HSE predicts that VAg (space group P4/nmm) (at 16 GPa) has a lowest zone-centre optic mode frequency (negative when imaginary) of 148.6 cm^-1.

r2SCAN+D3(BJ) gives CeOHI (space group R-3m) a lowest zone-centre optic mode frequency (negative when imaginary) of 48.31 cm^-1.

HSE predicts that Ag2CO3 (space group P21/m) (+1.5% biaxial strain in the (010) plane, other dimensions held) has a lowest zone-centre optic mode frequency (negative when imaginary) of 13.37 cm^-1.

WC gives stannite-type ZnCu2GeTe4 (remark: without LO-TO splitting) a highest Γ-point phonon frequency of 229 cm^-1.

SCAN+rVV10 predicts that Al2Ge (space group P63/mmc) has an atomic volume of 22 Å^3/atom.

HISS gives LiC2O2 (space group C2/m) a theoretical minimum vertical band gap of 4.805 eV.

rVV10 gives HfSeTe (space group P3m1) a lowest zone-centre optic mode frequency (negative when imaginary) of 78.46 cm^-1.

Experiment gives InAu3 (Pmmn) a volume of 17.98 Å³/atom (diffraction). r2SCAN+SOC gives InAu3 (space group Pm-3m) an atomic volume of 18 Å^3/atom.

rev-vdW-DF2 gives GaPSiTe (space group P3m1) an atomic volume of 25 Å^3/atom.

PET-OMat-S (machine-learned potential) predicts that MgCaS2 (space group P4/mmm) has an E_f of -1.7 eV atom⁻¹.

GGA-PBEsol gives BiSbO4 (space group P1) a relative permittivity εr (electronic contribution, averaged over directions) of 6.556 and an isotropically averaged refractive index n(λ → ∞) of 2.560.

HSE03 gives Pb4SSeTe2 (space group R3m) (remark: doubtful) an effective mass of electrons of 0.15 m_0.